Simulation summary

We ran PET-OMAD-S (machine-learned potential) on copper replacing zinc in SrPdZnSi2 in I-4m2, No. 119 (on 1 of 5 sublattice sites) and found that its substitutional energy is 0.0 eV.
When the (110) surface of rutile titania in P42/mnm, No. 136 (film 9.7 angstroms in thickness) is calculated with GGA-PBEsol, the ionization energy is 7.4 eV. In the lab, it shows an ionisation energy of 8.2 eV ((110) face).
When the (010) surface of CrAs in Pnma (3.6 Å film) is calculated with GGA-PBE, the mean distance to the closest neighbouring atom is 2.444 Å, the slab thickness between the outermost nuclei is 2.454 Å and the shortest nearest-neighbor distance is 2.444 Å.
When a neutral H interstitial in HfZr4C2N3 in Cm (30-atom cell) is calculated with r2SCAN+rVV10, the DOS near EF (about ±0.4 eV) is 0.239 states/eV per atom.